r2SCAN meta-GGA gives dicalcium silicide (space group No. 225) a volume of 30.6 Å³ per atom.
r2SCAN, against HSE06's band edges gives the hydrogen interstitial (H_i) in CuRb2I3 (space group No. 62) a defect's donor level, below the conduction-band bottom of 2.69 eV, a defect's acceptor level, above the valence-band top of 1.94 eV and a defect's deepest level, from the nearer band edge of 1.64 eV.
r2SCAN meta-GGA gives the helium interstitial (He_i) in WSc6N8 (space group No. 166) (remark: in a cell of 30 atoms) a binding energy of one added He atom of -0.48 eV and a volume that one added He atom takes up of 2.3 Å³.
the study of adsorption in HSE06+D4 (starting from r2SCAN's structures) gives HfScBaAsSe3 (100) (space group No. 62) an adsorption energy of CO by HSE06+D4 of -0.74 eV.
r2SCAN meta-GGA gives Na2SiTe3 (space group No. 132) a volume of 37.6 Å³ per atom.
HSE06 hybrid DFT gives SnCa3Se4 (space group No. 13) a calculated least direct gap of 2.81 eV and a calculated band gap with spin-orbit coupling of 2.62 eV.
r2SCAN meta-GGA gives RhMg2Te3 (0001) (space group No. 194) a surface energy of 0.41 J/m².
r2SCAN meta-GGA gives Pd15Mn8Ge8H (space group No. 216) a calculated band gap of 0.00 eV.
r2SCAN+U gives V7NbF16 (space group No. 71) (remark: the magnetic order is undecided) a net moment of 0.00 μB per atom.
r2SCAN+rVV10 predicts that AgYTe2 (001) (space group No. 113) has an ionization potential of 5.34 eV.
r2SCAN meta-GGA gives SnGeO4 (space group P21/c) a net moment of 0.00 μB per atom.
r2SCAN meta-GGA predicts that Zn2Li5N3 (space group No. 160) has a density of 3.47 g/cm³, an energy above competing phases of 18 meV/atom and a cohesive energy of 2.96 eV/atom.
r2SCAN+rVV10 predicts that BeSiB2As4 (space group No. 82) has a net moment of 0.00 μB per atom.
r2SCAN meta-GGA predicts that Mg3AsN (space group No. 140) has an energy of formation of -0.90 eV per atom.
r2SCAN meta-GGA gives Ni3MnCr8 (space group No. 12) a net moment of 0.41 μB per atom.
r2SCAN, with faces that a learned potential relaxed and DFT didn't predicts that lithium tantalate (space group No. 52) has a formation energy of a 5 nm particle, from slabs that a learned potential relaxed and DFT didn't of -2.824 eV per atom.
r2SCAN meta-GGA predicts that GaAg2BSe4 (110) (space group No. 82) has a surface energy of 0.55 J/m².
r2SCAN+rVV10, averaged at 300 K predicts that CdSHCl (space group No. 186) has a mean hole mass of 2.10 mₑ.
r2SCAN meta-GGA predicts that Hf2Ho2O7 (space group No. 227) has a density of 9.40 g/cm³ and an energy above competing phases of 49 meV/atom.
HSE06 hybrid DFT predicts that CaBa2H6 (space group No. 164) has a calculated least direct gap of 3.40 eV and a calculated band gap with spin-orbit coupling of 3.07 eV.
r2SCAN+rVV10 gives lithium indium selenide (space group No. 33) a density of 4.47 g/cm³, an energy above competing phases of -55 meV/atom and a cohesive energy of 3.44 eV/atom. Measurements on LiInSe2 (Pna21) find a density of 4.47 g/cm³ (orthorhombic).
r2SCAN meta-GGA gives a neutral O vacancy in ZnAl2O4 spinel (space group Fd-3m) a change of the net moment by a vacancy of 0.00 μB.
r2SCAN+rVV10 gives manganese(II) telluride (space group No. 216) a volume of 30.9 Å³ per atom. In the lab, MnTe (P63/mmc) shows a volume of 26.62 Å³/atom (diffraction).
r2SCAN meta-GGA gives ZrHf2B6 (space group No. 191) a bulk modulus of 252 GPa.